According to DD-RSH-CAM, with the vacuum from r2SCAN+rVV10, the (11-20) face of KLiSb2O6 (R3) has an IP (DD-RSH-CAM) of 8.30 eV and an electron affinity χ calculated with DD-RSH-CAM of 4.34 eV.
At the DD-RSH-CAM, with the vacuum from r2SCAN+rVV10 level, the (010) face of BeAl3As3I2 (C222_1) shows an IP (DD-RSH-CAM) of 5.74 eV and an electron affinity χ calculated with DD-RSH-CAM of 2.88 eV.
According to DD-RSH-CAM, with the vacuum from r2SCAN+rVV10, the (01-12) surface of delafossite CuGaO2 (R-3m) has an IP (DD-RSH-CAM) of 6.35 eV and an electron affinity χ calculated with DD-RSH-CAM of 3.09 eV.
At the DD-RSH-CAM, with the vacuum from r2SCAN+rVV10 level, the (001) surface of LaOI (P4/nmm) shows an IP (DD-RSH-CAM) of 7.68 eV and an electron affinity χ calculated with DD-RSH-CAM of 2.07 eV.
At the DD-RSH-CAM, with the vacuum from r2SCAN+rVV10 level, the (100) surface of orthorhombic GeS (Pnma) shows an IP (DD-RSH-CAM) of 5.04 eV and an electron affinity χ calculated with DD-RSH-CAM of 3.50 eV. Experiment gives GeS (Pnma) an electron affinity of 4.11 eV (photoemission ionisation energy minus band gap). Experiment gives GeS (orthorhombic (GeS-type, Pnma)) an ionisation energy of 5.7 eV (photoemission).
At the DD-RSH-CAM, with the vacuum from r2SCAN+rVV10 level, the (10-10) face of ZnO (zinc oxide) shows an IP (DD-RSH-CAM) of 8.00 eV and an electron affinity χ calculated with DD-RSH-CAM of 4.06 eV. In the lab, the (10-10) surface of ZnO (P63mc) shows an ionisation energy of 7.82 eV ((10-10) face) and an electron affinity of 4.6 eV ((10-10) face).
At the DD-RSH-CAM, with the vacuum from r2SCAN+rVV10 level, the (100) face of MgGa2Se4 (magnesium gallium selenide) (P-42m) shows an IP (DD-RSH-CAM) of 7.81 eV and an electron affinity χ calculated with DD-RSH-CAM of 4.90 eV.
According to DD-RSH-CAM, with the vacuum from r2SCAN+rVV10, the (11-20) face of ScGaCO (R3m) has an IP (DD-RSH-CAM) of 3.97 eV and an electron affinity χ calculated with DD-RSH-CAM of 1.89 eV.
According to DD-RSH-CAM, with the vacuum from r2SCAN+rVV10, the (0001) face of lucabindiite (KAs4O6Cl) has an IP (DD-RSH-CAM) of 7.85 eV and an electron affinity χ calculated with DD-RSH-CAM of 2.00 eV.
At the DD-RSH-CAM, as a correction to r2SCAN+rVV10 level, the (100) face of Tl3SbTeS2 (P2_12_12_1) shows an IP (DD-RSH-CAM) of 4.59 eV and an electron affinity χ calculated with DD-RSH-CAM of 3.25 eV.
According to DD-RSH-CAM, with the vacuum from r2SCAN+rVV10, the (112) face of ordered BeTe0.5Se0.5 (P-4m2) has an IP (DD-RSH-CAM) of 5.93 eV and an electron affinity χ calculated with DD-RSH-CAM of 3.14 eV.